First-principles data

When InScO3 (space group R32) ((0001) in-plane biaxial strain of -3%) is calculated with GGA-PBE, the lattice parameter along the a axis is 5.287 Å, the lattice parameter c is 15.06 Å, the D_calc is 5.676 g/cm³, the mean nearest-neighbour distance is 2.084 Å, the distance from oxygen to the closest atom in its first coordination shell is 2.059 Å and the maximum distance from O to its first-shell neighbors is 2.270 Å.

We ran GGA-PBEsol on VTi3Si4 (space group Pmmm) (uniaxial [100] strain of -2.4%) and found that its lattice parameter along the a axis is 3.417 Å, its unit cell dimension b is 4.210 Å, its lattice parameter c is 7.599 Å, its D_calc is 4.662 g/cm³, its mean nearest-neighbour distance is 2.542 Å and its distance from silicon to the closest atom in its first coordination shell is 2.522 Å.

When monoclinic Nb6C5 (space group C2/m) (+3% biaxial strain in the (010) plane) is calculated with GGA-PBEsol, the lattice parameter along the a axis is 5.612 Å, the unit cell dimension b is 9.256 Å, the lattice parameter c is 5.598 Å, the D_calc is 7.487 g/cm³, the mean nearest-neighbour distance is 2.141 Å and the distance from niobium to the closest atom in its first coordination shell is 2.125 Å. Experiment gives Nb6C5 (C2/m) a = 5.447, b = 9.435, c = 5.447 Å (diffraction, on the paper's own axes).

When ScLaB2O6 (space group R-3) is calculated with r²SCAN, the lattice parameter along the a axis is 4.983 Å, the lattice parameter c is 16.52 Å, the D_calc is 4.227 g/cm³, the mean nearest-neighbour distance is 1.561 Å, the distance from scandium to the closest atom in its first coordination shell is 2.113 Å and the maximum distance from Sc to its first-shell neighbors is 2.113 Å.